Simulation summary

When RuFe$_2$ZnC (ruthenium iron zinc carbide) in P4/mmm (ε_[001] = +1.2%, uniaxial) is calculated with mBEEF, the net spin moment is 0.84 μB/atom.

We ran rVV10 on C$_{18}$H$_{10}$Cl$_2$O$_2$S$_2$ in P2$_1$/c and found that its electron effective mass is 1.56 m₀.

We ran MACE-MPA-0 (machine-learned potential) on BaSrCrSnO6 in F-43m (-3% biaxial strain in the (001) plane) and found that its volume is 12.8 Å3/atom.

We ran DFT (PBEsol) on the Mn-Co-Ni compound Mn$_3$Co$_2$Ni$_7$ in Pmmm (external pressure of 4 GPa) and found that its net spin moment is 1.08 μB/atom.

When MgCdHgSe$_3$ (magnesium cadmium mercury selenide) in C222$_1$ is calculated with DFT (r2SCAN), the electron effective mass is 0.11 m₀.

We ran Stillinger-Weber (force field) on Hg3Zn2Te5 in R3m (remark: without LO-TO splitting) and found that its highest optical phonon frequency at Γ is 267 cm⁻¹.

When the Au-Cu-Ga compound Au$_3$Cu$_3$Ga$_2$ in Pmmm is calculated with DFT (PBEsol), the average DOS within approximately ±0.2 eV of the Fermi level is 0.289 states/eV per atom, the shear modulus (VRH average) is 23.95 GPa, the Hill-averaged Young's modulus is 68.26 GPa, the Poisson's ratio (Voigt–Reuss–Hill average) is 0.425, the longitudinal acoustic velocity (polycrystalline average) is 3.722 km/s and the speed of sound (shear waves, polycrystal) is 1.345 km/s.

When A15 Mo3Si in Pm-3n (-1.5% biaxial strain in the (001) plane) is calculated with DFT (r2SCAN), the volume is 14.3 Å3/atom. In experiments on unstrained Mo3Si (Pm-3n), the volume is 14.64 Å³/atom (diffraction).

When CS$_{14}$ in R$\bar{3}$m (external pressure of 2 GPa) is calculated with HSE06+D3, the unit cell dimension a is 10.44 Å, the cell length c is 11.11 Å, the calculated density is 2.192 g/cc, the average nearest-neighbour interatomic distance is 1.933 Å, the minimum distance from C to its nearest neighbors is 1.541 Å and the maximum first-shell C–neighbour separation r$_{max}$ is 1.541 Å. Measurements on CS14 (R-3m) at ambient pressure find a = 10.668, c = 11.551 Å (diffraction).

We ran DFT (PBEsol) on the Fe-Ir-Ga compound Fe$_4$IrGa$_5$ in P4/mmm and found that its net spin moment is 0.24 μB/atom.

We ran CHGNet 0.3.0 (machine-learned potential) on hexagonal Gd2O2S in P-3m1 (+1.5% biaxial strain in the (11-20) plane) and found that its volume is 17.6 Å3/atom. Experiment gives unstrained Gd2O2S (P-3m1) a volume of 17.12 Å³/atom (diffraction).

We ran hybrid DFT (HSE06) on Cd4SSe2Te in R3m (remark: doubtful: it includes the strain energy of another functional's geometry) and found that its E$_f$ is -0.68 eV per atom.

We ran sX-LDA on BaCaAl$_2$O$_5$ (barium calcium aluminum oxide) in Cm and found that its computed direct band gap is 4.158 eV and its median of the optical transition energies is 10.85 eV.

When β-lead(II) oxide is calculated with rev-vdW-DF2, the onset energy of strong light absorption (abs. coeff. 10/μm) is 2.578 eV, the R(589 nm) is 27.47 %, the index of refraction at 589 nm is 3.203, the absorption index k at 589 nm is 0.018, the index of refraction at 193 nm is 1.721 and the absorption index k at 193 nm is 1.643. As measured, it has a refractive index of 2.61 (mineral optics).

We ran DFT (PBEsol) on the Ba-Cu compound Ba$_3$Cu in Cmmm and found that its average DOS within approximately ±0.2 eV of the Fermi level is 1.356 states/eV per atom and its average band velocity magnitude at E$_F$ is 2.228 10⁵ m/s.

We ran HSE06+D3 on CaPS$_3$ in R$\bar{3}$ (ε_[1$\bar{1}$00] = +4.5%, uniaxial) and found that its computed electronic band gap is 3.79 eV.

When C$_{14}$H$_{24}$Sn$_2$ in C2/m is calculated with r²SCAN+D3(BJ) (remark: doubtful), the hole effective mass (harmonic mean over directions) is 2.570 m₀.

When Ge$_{13}$C in Imm2 is calculated with DFT (r2SCAN), the calculated density is 5.380 g/cc, the average nearest-neighbour interatomic distance is 2.324 Å, the unit cell dimension a is 3.909 Å, the lattice constant b is 27.42 Å, the cell length c is 5.506 Å and the average distance from the Ge site to its first coordination shell is 2.412 Å.

When CuGa2AlO5 in P3m1 is calculated with r²SCAN+rVV10, the unit cell dimension a is 2.942 Å, the cell length c is 12.39 Å, the calculated density is 5.541 g/cc and the average nearest-neighbour interatomic distance is 1.938 Å.

When CuGa$_2$Te$_4$ (copper gallium telluride) in Ama2 is calculated with MACE-MPA-0 (machine-learned potential), the shear modulus (VRH average) is 14.77 GPa, the Hill-averaged Young's modulus is 37.99 GPa, the highest Γ-point phonon frequency of the simulation cell is 197.1 cm⁻¹, the total-energy difference E − E(ordered I$\bar{4}$2m) is -2.067 meV/atom, the Poisson's ratio (Voigt–Reuss–Hill average) is 0.286 and the longitudinal acoustic velocity (polycrystalline average) is 2.974 km/s.

When ZnCu2O3 in Cmmm is calculated with DFT (r2SCAN), the average DOS within approximately ±0.2 eV of the Fermi level is 0.351 states/eV per atom.

We ran DFT (PBEsol) on ZrCuSi (zirconium copper silicide) in P6$_3$/mmc and found that its bulk modulus B is 150 GPa.

We ran rMGGAC on Rb$_2$HfClBr$_5$ in I4mm (remark: doubtful) and found that its hole effective mass (harmonic mean over directions) is 1.431 m₀.

We ran DFT (PBEsol) on Mn$_2$Rh$_3$Sb (manganese rhodium antimonide) in P$\bar{3}$m1 (ε$_{biax}$ = -1.5% in the (0001) plane) and found that its unit cell dimension a is 4.276 Å, its cell length c is 5.429 Å, its calculated density is 10.44 g/cc, its average nearest-neighbour interatomic distance is 2.620 Å, its minimum distance from Mn to its nearest neighbors is 2.612 Å and its maximum first-shell Mn–neighbour separation r$_{max}$ is 3.092 Å.

We ran DFT (PBEsol) on the Sc-Os-Ni compound Sc$_2$OsNi in P4/mmm and found that its bulk modulus B is 144 GPa.

When SrCaMo$_2$O$_8$ (strontium calcium molybdenum oxide) in I$\bar{4}$ is calculated with SCAN, the electron effective mass is 2.71 m₀.

When CsKO$_8$BrCl in R3m is calculated with GW (G₀W₀@PBEsol), the onset energy of strong light absorption (abs. coeff. 10/μm) is 9.261 eV, the R(589 nm) is 4.242 %, the index of refraction at 589 nm is 1.519, the absorption index k at 589 nm is 0.000, the index of refraction at 193 nm is 1.612 and the absorption index k at 193 nm is 0.000.

We ran DFT (PBEsol) on the Hf-Mn-Au compound HfMnAu$_6$ in C2/m (ε_[010] = +1.2%, uniaxial) and found that its unit cell dimension a is 8.900 Å, its lattice constant b is 4.189 Å, its cell length c is 8.277 Å, its calculated density is 17.25 g/cc, its average nearest-neighbour interatomic distance is 2.828 Å and its minimum distance from Hf to its nearest neighbors is 2.871 Å.

We ran DFT (r2SCAN) on Ni7Ge in P-6m2 (+2.4% biaxial strain in the (0001) plane) and found that its net spin moment is 0.51 μB/atom.

We ran LC-ωPBE on MgZnSe2 in Pmc21 and found that its computed electronic band gap is 7.63 eV.

When C$_4$H$_6$N$_6$O$_3$ in C2/c (ε$_{biax}$ = +2.4% in the (001) plane) is calculated with HSE06+D3, the unit cell dimension a is 13.06 Å, the lattice constant b is 8.942 Å, the cell length c is 7.020 Å, the calculated density is 1.660 g/cc, the average nearest-neighbour interatomic distance is 1.144 Å and the minimum distance from O to its nearest neighbors is 0.991 Å. When C4H6N6O3 (C2/c) is measured, a = 12.844, b = 8.919, c = 6.988 Å (100 K, X-ray diffraction, on the paper's own axes).

When the Pt-Ag compound Pt$_3$Ag$_7$ in C2/m (ε$_{biax}$ = -0.75% in the (001) plane) is calculated with hybrid DFT (HSE06), the computed electronic band gap is 0.00 eV.